DFT results

Task: estimate the PET-OMat-S+D3(BJ) (machine-learned potential) result for Ga8TeSe7 [P3m1] ((0001) in-plane biaxial strain of -0.8%).
Answer: atomic volume 24.9 Å3/atom

Q: What does PBEsol+D3(BJ) give for MgZnO2 [R3m] (+1.2% biaxial strain in the (0001) plane)?
A: The atomic volume is 11.8 Å3/atom.

Q: What does GGA-PBE give for HfTiBN [R3m] ((0001) in-plane biaxial strain of +1%)?
A: The atomic volume is 11.8 Å3/atom.

Q: What does SevenNet-0 (machine-learned potential) give for MgHfO3 [I4/mcm]?
A: The atomic volume is 12.5 Å3/atom.

Q: What does PET-OMat-S (machine-learned potential) give for ZrTiS4 [I-4m2]?
A: The atomic volume is 22.6 Å3/atom.

Q: What does GGA-PBE give for LaYSc2O6 [I-42m]?
A: The atomic volume is 13.0 Å3/atom.

Experiment gives ZnIn2S4 (R3m) a volume of 22.90 Å³/atom (diffraction).
Task: estimate the GGA-PBEsol result for ZnIn2S4 [I-4].
Answer: atomic volume 23.3 Å3/atom

When unstrained InN (P63mc) is measured, the volume is 15.39 Å³/atom (diffraction).
Q: What does LDA give for rock salt InN [Fm-3m] ((001) in-plane biaxial strain of +1.5%)?
A: The atomic volume is 12.6 Å3/atom.

Task: estimate the MACE-MPA-0 (machine-learned potential) result for IrAg [R-3m].
Answer: atomic volume 15.8 Å3/atom

Task: estimate the LDA result for ZnInGe [F-43m].
Answer: atomic volume 21.3 Å3/atom

Q: What does GFN1-xTB (tight binding) give for SiGe7 [P3m1]?
A: The atomic volume is 24.0 Å3/atom.

Task: estimate the GFN1-xTB (tight binding) result for Sn3Si2 [Cm].
Answer: atomic volume 28.4 Å3/atom

Q: What does RPBE give for MoAl2 [Cmmm]?
A: The atomic volume is 15.4 Å3/atom.

Task: estimate the GGA-PBE result for GaAl4P5 [I-4m2] ((001) in-plane biaxial strain of -1%).
Answer: atomic volume 20.6 Å3/atom

Task: estimate the GFN1-xTB (tight binding) result for Ga2AlP3 [I-4m2] (P = 4 GPa).
Answer: atomic volume 21.0 Å3/atom

In the lab, unstrained TmVO4 (I41/amd) shows a volume of 12.66 Å³/atom (diffraction).
Task: estimate the GGA-PBE result for TmVO4 [I4_1/amd] ([110] axis strained uniaxially by -1%).
Answer: atomic volume 13.4 Å3/atom

Task: estimate the LDA result for Ge2Y2Te5 [P-3m1] ((0001) in-plane biaxial strain of -1.5%).
Answer: atomic volume 28.9 Å3/atom

Task: estimate the r²SCAN result for Mo2GeSi3 [Amm2].
Answer: atomic volume 13.8 Å3/atom

Q: What does r²SCAN give for CdZnSn2O6 [R3]?
A: The atomic volume is 12.1 Å3/atom.

In the lab, NbSe2 (R3m) shows a volume of 21.62 Å³/atom (diffraction).
Task: estimate the PBE+D3(BJ) result for 3R-NbSe2.
Answer: atomic volume 21.0 Å3/atom

In experiments on CuSe (P63/mmc), the volume is 19.31 Å³/atom (diffraction).
Task: estimate the PBE+D3(BJ) result for CuSe [P4/nmm].
Answer: atomic volume 18.0 Å3/atom

Q: What does GGA-PBEsol give for NaMnP [P4/nmm] ((100) in-plane biaxial strain of -0.5%)?
A: The atomic volume is 16.0 Å3/atom.

Q: What does GGA-PBEsol give for YGaSi [P-62m]?
A: The atomic volume is 19.2 Å3/atom.

Task: estimate the PET-MAD-S 1.6 (machine-learned potential) result for HfZrN2 [P-1].
Answer: atomic volume 11.8 Å3/atom